Compound & Space group & System & Functional & Remark & Result & experiment \\
\hline
PdPt$_2$Sn$_3$S$_3$ & Pca2$_1$, no. 29 & - & HSE & - & calculated least direct gap 0.88 eV; calculated band gap with spin-orbit coupling 0.78 eV & - \\
kieserite-type MgSeO$_4$·H$_2$O & - & - & GGA-PBEsol & - & calculated least direct gap 3.68 eV & - \\
Cd$_2$HfSiO$_6$ & P2$_1$/c, no. 14 & - & r²SCAN & - & bulk modulus 226 GPa & - \\
(20$\bar{2}$1)-oriented CoTe surface & P6$_3$/mmc, no. 194 & - & r²SCAN & - & surface energy 0.56 J/m² & - \\
LaPt4Hg & Cmmm & (041) surface & r²SCAN & - & surface energy 1.26 J/m² & - \\
(101)-oriented Hf$_6$N surface & Pmma, no. 51 & - & r²SCAN & - & surface energy 2.09 J/m² & - \\
Rb$_2$Ge$_2$Se$_5$ & I$\bar{4}$2m, no. 121 & - & r²SCAN+rVV10 & - & volume 34.0 Å³ per atom & - \\
Ta$_3$W$_2$Ni$_4$ & P4/mmm, no. 123 & - & r²SCAN & - & spin polarisation of the current, negative for the minority spin 0.00 %; lowest plasma frequency of any direction 1.92 eV; highest plasma frequency of any direction 4.46 eV; resistivity times mean free path 15.9 10⁻¹⁶ Ω m²; resistivity times mean free path, along the best axis 11.6 10⁻¹⁶ Ω m²; resistivity times mean free path, along the worst axis 61.7 10⁻¹⁶ Ω m² & - \\
Ni$_{13}$Ir$_3$ & Amm2, no. 38 & - & r²SCAN & - & largest atomic moment 0.95 μB; magnetisation 0.77 T; size of the spin polarisation at Fermi level 56 %; lead of parallel spins over the best other order 45 meV per magnetic atom & - \\
KSnAs & P63mc & - & HSE & - & calculated band gap 0.84 eV & band gap 0.65 eV (powder, diffuse reflectance) \\
CaNi$_4$Sn$_2$ & I4/mcm, no. 140 & - & r²SCAN & - & calculated band gap 0.00 eV & - \\
Zr$_4$N$_3$ & C2/m, no. 12 & - & r²SCAN & - & elongation of the equilibrium shape 1; flatness of the equilibrium shape 1.03; share of the equilibrium shape on its main form of face 63 %; mean surface energy of the equilibrium shape 1.67 J/m²; formation energy of a 5 nm particle -1.497 eV per atom; sphericity of the equilibrium shape 0.83 & - \\
LiTl$_5$Ag$_4$S$_{10}$ & I$\bar{4}$, no. 82 & - & HSE & - & calculated band gap with spin-orbit coupling 0.73 eV & - \\
pyrochlore Ca$_2$Os$_2$O$_7$ & - & - & r²SCAN+U & - & volume 12.3 Å³ per atom & Ca2Os2O7 (Imma): volume 12.22 Å³/atom (diffraction) \\
Si$_{17}$O$_6$N$_{14}$ & P2$_1$, no. 4 & compare: mixture & RPBE & - & volume in RPBE 13.09 Å³ per atom; formation energy in RPBE -1.232 eV per atom & - \\
Sr$_4$SbTe$_2$Br & I4/mmm, no. 139 & V$_{\mathrm{Br}}$[0] & r²SCAN+rVV10 & - & change of the net moment by a vacancy 1 μB & - \\
Fe$_4$NiGa & C2/m, no. 12 & - & r²SCAN & - & volume 11.8 Å³ per atom & - \\
Si3C2 & Pnna & - & r²SCAN & - & calculated band gap 1.33 eV & - \\
Zn$_2$Be$_3$Ge$_2$Si$_3$N$_{10}$ & Pmc2$_1$, no. 26 & - & HSE & - & formation energy -0.84 eV per atom & - \\
B$_3$S$_4$Br & P3$_1$21, no. 152 & - & r²SCAN & - & density 1.67 g/cm³; energy above competing phases 11 meV/atom; cohesive energy 4.48 eV/atom & - \\
(211)-oriented MnGa$_4$ surface & Im$\bar{3}$m, no. 229 & - & r²SCAN & - & surface energy 1.15 J/m² & - \\
Ag2MgI4 & I-4 & - & r²SCAN+rVV10 & - & formation energy -0.64 eV per atom & - \\
CuZnAlTe3 & Cm & - & r²SCAN+rVV10 & - & calculated band gap 1.26 eV & - \\
(10$\bar{1}$5)-oriented ZrMoN$_2$ surface & P6$_3$/mmc, no. 194 & - & r²SCAN & - & surface energy 1.22 J/m² & - \\
Na5SiO3N & P21/m & - & r²SCAN & - & density 2.69 g/cm³; energy above competing phases 45 meV/atom; cohesive energy 3.94 eV/atom & - \\
Ti4Co7Si4 & R3m & - & r²SCAN & - & formation energy -0.68 eV per atom & - \\
Gd1 Ge39 S7 Sb1 Se32 & P1, #1 & - & r²SCAN & - & volume 25.1 Å³ per atom & - \\
Er$_2$GeI$_2$ & R$\bar{3}$m, no. 166 & - & HSE & 4f levels left out & calculated least direct gap 0.98 eV; calculated band gap with spin-orbit coupling 0.39 eV & - \\
CdI2-type MnO$_2$ & - & - & r²SCAN+U & - & magnetic moment 1.00 μB per atom & - \\
(10$\bar{1}$2)-oriented Y$_7$Ga$_{16}$Sb surface & P6/mmm, no. 191 & - & r²SCAN & perhaps lowered by a distortion & surface energy 1.11 J/m² & - \\
Au$_2$Al$_3$Pb & P$\bar{3}$m1, no. 164 & - & r²SCAN & - & bulk modulus 68 GPa & - \\
Co$_2$TaN$_3$ & Cmc2$_1$, no. 36 & - & r²SCAN & - & density 7.89 g/cm³; cohesive energy 5.69 eV/atom & - \\